CuNi$_4$Ca (P$\bar{6}$m2, No. 187); DFT-r2SCAN; atomic volume 13.6 Å³/atom
LuCsO$_2$ (P6$_3$/mmc, No. 194); DFT-HSE06; theoretical bandgap energy 4.03 eV
RuSiP3 (P-1); DFT-HSE06; theoretical bandgap energy 1.50 eV
LaOBr (P4/nmm, No. 129); DFT-HSE06; theoretical direct band gap 5.49 eV; density 5.52 g/cc; energy relative to competing phases -142 meV atom⁻¹; vs experiment: band gap = 5.35 eV (powder, diffuse reflectance), density = 6.11 g/cm³ (PbFCl type, X-ray density from lattice constants, X-ray diffraction)